Simulation summary

With SevenNet-0 (machine-learned potential), we obtain for SnGe$_{4}$Si$_{7}$ in Cm, #8 a Hill-averaged shear modulus G$_{H}$ of 31.36 GPa, a polycrystalline Young's modulus (Hill) of 81.71 GPa, a polycrystalline Poisson's ratio ν (Hill average) of 0.303, a Vickers hardness H$_{V}$ from an empirical formula of 4.736 GPa, a polycrystalline longitudinal sound velocity of 5.460 km/s and a speed of sound (shear waves, polycrystal) of 2.905 km/s.
With MACE-MPA-0 (machine-learned potential), we obtain for TiSiC2 in P3m1 a Hill-averaged shear modulus G$_{H}$ of 62.10 GPa, a polycrystalline Young's modulus (Hill) of 165.2 GPa, an elastic constant C$_{11}$ of 287.9 GPa, an elastic constant C$_{12}$ of 153.8 GPa, an elastic constant C$_{13}$ of 90.46 GPa and an elastic constant C$_{33}$ of 237.8 GPa.
Experiment gives unstrained SiO2 (P3221) a volume of 12.56 Å³/atom (298 K, diffraction). With BKS (force field), we obtain for α-quartz SiO$_{2}$ (biaxial ε$_{∥}$ = -1%, (0001) plane) an atomic volume of 13 Å³ per atom.
With PW91, we obtain for CuAl2 in I4/mmm (-1.2% biaxial strain in the (001) plane) a D(E) averaged from about 0.2 eV below to about 0.2 eV above E$_{F}$ of 0.343 states/eV per atom and a Fermi velocity averaged over the Fermi surface of 11.44 10⁵ m/s.